First-principles data

[r2SCAN meta-GGA] orthorhombic As1 Co1 Hf1 [Pnma]: ρ_calc = 11.81 g/cc, decomposition energy (negative if stable) = -4 meV per atom, cohesion energy = 5.42 eV per atom, density of states at the Fermi level = 0.10 per eV per atom
[DFT (PBE)] hexagonal Al1 Be1 Ir1 [P6̄2m]: ρ_calc = 9.86 g/cc, decomposition energy (negative if stable) = 141 meV per atom, cohesion energy = 5.39 eV per atom, density of states at the Fermi level = 0.41 per eV per atom
[r2SCAN meta-GGA] rhombohedral Ca1 Li3 Mn1 N3 [R3̄]: calculated min. direct gap = 1.53 eV [experiment: band gap 1.19 eV (powder, diffuse reflectance)]
[HSE06 hybrid DFT] rhombohedral Hf1 Mg1 O3 [R3̄]: calculated band-gap energy = 6.76 eV
[DFT (PBE)] orthorhombic Cs1 Li2 S4 Ta1 [Ama2]: calculated min. direct gap = 2.93 eV
[HSE06 hybrid DFT] rhombohedral Hg1 Se2 Th1 [R3̄m]: calculated min. direct gap = 2.19 eV
[r2SCAN meta-GGA] triclinic Ba1 H2 O4 [P1̄]: incompressibility = 52 GPa
[r²SCAN+U] triclinic Cr1 F4 Mo1 O1 [P1̄]: ρ_calc = 4.73 g/cc, decomposition energy (negative if stable) = 57 meV per atom
[r2SCAN meta-GGA] hexagonal EuCl₃: maximum local moment m_max = 6.25 μB, saturation magnetic polarisation Js = 0.69 T, energy of the lowest non-ferromagnetic order relative to the ferromagnetic state = 3 meV per magnetic atom
[r²SCAN+D4] P2BrCl7 [Cm]: ρ_calc = 2.13 g/cc
[HSEsol] Cs2Al2TeSe3 [C2/c]: calculated min. direct gap = 2.77 eV, calculated fundamental gap including spin–orbit effects = 2.72 eV, ρ_calc = 4.33 g/cc, decomposition energy (negative if stable) = 31 meV per atom
[HSE06 hybrid DFT] monoclinic Al2 Te3 [Cc]: average volume per atom = 32.6 Å^3/atom
[r²SCAN+rVV10] monoclinic Ag1 Lu1 Te2 [P2₁/m]: total magnetic moment per atom = 0.00 μB/atom
[diffusion Monte Carlo on cohesion (with LDA's fixed nodes)] B1 AgCl: DMC cohesive energy = 2.62 eV per atom [experiment: cohesive energy 545 kJ/mol (heats of formation)]
[r²SCAN+rVV10] RbNaS [P4/nmm]: average volume per atom = 27.2 Å^3/atom [experiment: volume 27.78 Å³/atom (diffraction)]
[DFT (PBE)] hexagonal Rh1 Sc8 [P6̄2m]: total magnetic moment per atom = 0.00 μB/atom